RuGe [Pm-3m] / r2SCAN / volume per atom: 13.6 Å3/atom
InMnF3 [P2_13] / r2SCAN+U / volume per atom: 16.1 Å3/atom
CaCd7Al4As4S8 [Cm] / r2SCAN+rVV10 / volume per atom: 22.9 Å3/atom
TiRa2O4 [P2_1/c] / HSE06 / volume per atom: 19.0 Å3/atom
YSbSe4 [Pnma] / HSE06+D3 / volume per atom: 24.8 Å3/atom
Ga2La2BaAs4 [C2/c] / r2SCAN / volume per atom: 27.7 Å3/atom
Tc3Mn2C [P4132] / r2SCAN / volume per atom: 12.5 Å3/atom
KSrCl3 [Pnma], no spin / r2SCAN+U / volume per atom: 31.7 Å3/atom
Zn2KO2F [Cmc2_1] / r2SCAN / volume per atom: 15.0 Å3/atom
SrSc2O4 (strontium scandate) [P2_1/m] / r2SCAN / volume per atom: 13.8 Å3/atom
Ga6Ni5 [Immm] / r2SCAN / volume per atom: 12.6 Å3/atom
Na2Mg6C7O21 [P321] / HSE06 / volume per atom: 9.7 Å3/atom
CrYLaO6 [P4/nmm] / r2SCAN / volume per atom: 16.2 Å3/atom
HfSr3O5 [P4/nmm] / r2SCAN / volume per atom: 18.3 Å3/atom
SnBiGeO5 [P1] / r2SCAN+rVV10 / volume per atom: 12.6 Å3/atom
SrSnC [Cmmm] / r2SCAN / volume per atom: 24.3 Å3/atom
MoWO6 [I2_12_12_1] / HSE06 / volume per atom: 16.7 Å3/atom
GeV2Se5 [Pm] / r2SCAN+rVV10 / volume per atom: 22.4 Å3/atom
GdTaB4 [Pbam] / r2SCAN / volume per atom: 11.1 Å3/atom
MoCaO3 [Cmcm] / r2SCAN+U / volume per atom: 13.1 Å3/atom; vs measured: MoCaO3 (Pnma): volume 11.84 Å³/atom (diffraction)
Al3Pd4Sc [R-3m] / r2SCAN / volume per atom: 15.1 Å3/atom
V3Mg4O7 [C2/m] / r2SCAN+U / volume per atom: 9.6 Å3/atom
Ti2MnC2H [P4/nmm] / r2SCAN / volume per atom: 9.8 Å3/atom
Pb2TiReO6 [C2/m] / HSE06 / volume per atom: 12.4 Å3/atom
Nb4Si [P4/nmm] / r2SCAN / volume per atom: 17.1 Å3/atom
TlV4BaAs4 [P4/mmm] / r2SCAN / volume per atom: 22.2 Å3/atom
La2PtGe2 [P41212] / r2SCAN / volume per atom: 24.9 Å3/atom
PtN2O7 [Pc] / r2SCAN+rVV10 / volume per atom: 12.9 Å3/atom
MnLiTe2 [P-31m] / r2SCAN / volume per atom: 23.4 Å3/atom
V2TiO4 [Imma] / r2SCAN+U / volume per atom: 11.2 Å3/atom
CaZnSnN2 [Pnma] / r2SCAN / volume per atom: 15.0 Å3/atom
B2O2S [P2_1/m] / r2SCAN+rVV10 / volume per atom: 14.3 Å3/atom